DFT results

DFT (PBEsol) predicts that TiSb2 (C2/m) has an average volume per atom of 22 Å³ per atom. In the lab, TiSb2 (I4/mcm) shows a volume of 21.42 Å³/atom (293 K, diffraction). HSE06 hybrid DFT gives LiAs₃O₈ (P2₁/c, monoclinic) an average volume per atom of 9 Å³ per atom. r2SCAN+rVV10 gives Zn₂SnSiAs₄ (I4̄, tetragonal) an average volume per atom of 23 Å³ per atom. r2SCAN meta-GGA gives MgCr₃N₄ (P2₁/m, monoclinic) an average volume per atom of 9 Å³ per atom.